DFT results

## tetragonal CoGeMn2 in P4/mmm, (001) in-plane biaxial strain of +1.5%
PBEsol results
magnetic moment per atom: 1.32 μ_B/atom
experiment: unstrained CoGeMn2 (F-43m): saturation moment per atom = 0.7475 μB (polycrystal, 5 K, SQUID)

## monoclinic MnSe5Ta in P21/m, -0.75% strain applied along the [010] axis
rVV10 results
remark: not the ground state
magnetic moment per atom: 0.52 μ_B/atom